DFT results

OFR2 run on 1T-titanium diselenide (space group P-3m1, trigonal) finished: formation enthalpy = -1.23 eV atom⁻¹
r²SCAN run on LaSbS2Br2 (space group P2_1/c, monoclinic) finished: formation enthalpy = -1.52 eV atom⁻¹
r2SCANh run on alpha-cadmium phosphide finished: formation enthalpy = -0.17 eV atom⁻¹ [measured: formation enthalpy = -100.9 kJ/mol (298 K)]
PBE0 run on sodium sulfate-V finished: formation enthalpy = -1.89 eV atom⁻¹ [measured: formation enthalpy = -1387.1 kJ/mol (orthorhombic, 298 K)]
rev-vdW-DF2 run on C15 ScAl2 finished: formation enthalpy = -0.49 eV atom⁻¹ [measured: formation enthalpy = -141.6 kJ/mol (reaction calorimetry)]
optB88-vdW run on MAX-phase V2GeC finished: formation enthalpy = -0.51 eV atom⁻¹
DFT-LDA run on SnP2S6 (space group R3, rhombohedral) finished: formation enthalpy = -0.31 eV atom⁻¹
HSEsol run on CdI2-type magnesium iodide finished: formation enthalpy = -1.22 eV atom⁻¹ [measured: formation enthalpy = -1.258 eV/atom (298 K)]
r2SCAN0 run on cubic CaZrO3 (space group Pm-3m) finished: formation enthalpy = -3.45 eV atom⁻¹ [measured: CaZrO3 (perovskite, Pnma): formation enthalpy = -1766.9 kJ/mol (298.15 K)]
SCAN run on uranium nitride (space group Fm-3m, cubic) finished: formation enthalpy = -1.26 eV atom⁻¹ [measured: formation enthalpy = -294.6 kJ/mol (298 K)]
SCAN run on Tl3TaS4 (space group I-43m) finished: formation enthalpy = -0.77 eV atom⁻¹
r2SCAN+rVV10, corrected for spin-orbit coupling run on post-perovskite calcium iridate finished: formation enthalpy = -1.97 eV atom⁻¹
PET-OMATPES (a learned potential that was trained on r2SCAN), at its own relaxed structure and not DFT's run on tetragonal Fe2B (space group I4/mcm) finished: formation enthalpy = -0.24 eV atom⁻¹ [measured: formation enthalpy = -66.89 kJ/mol (powder, 298 K)]
RPBE run on rock-salt thorium monosulfide finished: formation enthalpy = -1.74 eV atom⁻¹ [measured: formation enthalpy = -395.4 kJ/mol (298.15 K)]
rev-vdW-DF2 run on fluorite-type praseodymium dihydride finished: formation enthalpy = -0.65 eV atom⁻¹ [measured: formation enthalpy = -49.8 kcal/mol (from dissociation pressures)]
B3LYP run on AlB2-type MgB2 (space group P6/mmm) finished: formation enthalpy = -0.18 eV atom⁻¹ [measured: formation enthalpy = -55.66 kJ/mol (calorimetry)]
r2SCANh run on Bi3O4Cl (space group C2/c, monoclinic) finished: formation enthalpy = -1.32 eV atom⁻¹
vdW-DF2 run on ilmenite sodium bismuthate finished: formation enthalpy = -1.32 eV atom⁻¹
r²SCAN run on matlockite-type strontium fluorochloride finished: formation enthalpy = -3.61 eV atom⁻¹
RPBE run on blue vitriol (CuSO4·5H2O) (remark: it relaxed far from the starting structure) finished: formation enthalpy = -0.92 eV atom⁻¹ [measured: formation enthalpy = -2280 kJ/mol for CuSO4(H2O)5, or -1.125 eV/atom (triclinic)]
BLYP run on Bi12SiO20 (space group I23) finished: formation enthalpy = -1.35 eV atom⁻¹
HSE run on FeB-type lanthanum monosilicide finished: formation enthalpy = -0.83 eV atom⁻¹ [measured: formation enthalpy = -130 kJ/mol, or -0.65 eV/atom (298 K)]
rev-vdW-DF2 run on strontium thiogallate (space group Fddd, orthorhombic) finished: formation enthalpy = -1.24 eV atom⁻¹
BEEF-vdW run on Sc5Pb3 (space group P6_3/mcm, hexagonal) finished: formation enthalpy = -0.39 eV atom⁻¹ [measured: formation enthalpy = -490.4 kJ/mol, or -0.6353 eV/atom (high-temperature direct synthesis calorimetry)]